First-principles data

* HfAl in P4/mmm, No. 123: vdW-DF-cx density of states within about 0.2 eV of the Fermi level 0.712 states/eV per atom, mean Fermi velocity 5.231 10⁵ m/s
* scheelite RbO$_4$I: HSE06@PBE calculated band gap 4.57 eV
* LiScS2 in R-3m, -3% biaxial strain in the (0001) plane, other dimensions held: DFT-PBE energy relative to the unstrained cell 17.73 meV/atom, mean in-plane stress, positive in tension -5.582 GPa
* layered LiNbO$_2$, -2.4% [0001] uniaxial strain: CHGNet 0.3.0 (machine-learned potential) volume 9.8 Å³/atom; vs lab value: unstrained LiNbO2 (P63/mmc): volume = 9.66 Å³/atom (diffraction)
* ordered Ga$_{0.5}$Al$_{0.5}$N in C2/m, No. 12: HSEsol calculated band gap 3.09 eV
* RbInTe$_2$ in I4/mcm, No. 140: PET-MAD-S 1.6 (machine-learned potential) volume 37.2 Å³/atom
* PtCo$_3$Ge$_2$Si$_2$ in Pm, No. 6, under 6 GPa pressure: DFT-PBEsol calculated band gap 0.00 eV
* CoNiCu in I4mm, No. 107, +1% [110] uniaxial strain: PET-OMat-S (machine-learned potential) energy relative to the unstrained cell 0.441 meV/atom, uniaxial stress, positive in tension 1.268 GPa
* BN in P-6m2: DFT (LDA) elastic constant C33 30.39 GPa, elastic constant C44 6.26 GPa, Poisson's ratio (Hill average) 0.222; vs lab value: BN (cubic, F-43m): Poisson's ratio = 0.12
* Au$_2$P$_3$ in C2/m, No. 12, uniaxial ε_[010] = +1.6%, ε$_⊥$ = 0: DFT-PBEsol mean distance to the nearest neighbour 2.274 Å, shortest distance from Au to its first shell of neighbours 2.351 Å, longest distance from Au to its first shell of neighbours 2.360 Å
* Sn2Pt2S7Se in Cm, -3% uniaxial strain along [100]: SevenNet-l3i5+D3(BJ) (machine-learned potential) volume 20.2 Å³/atom
* ordered Ba$_{0.875}$Ca$_{0.125}$SnO$_3$ in Pm$\bar{3}$m, No. 221: SevenNet-l3i5+D3(BJ) (machine-learned potential) formation energy -2.30 eV/atom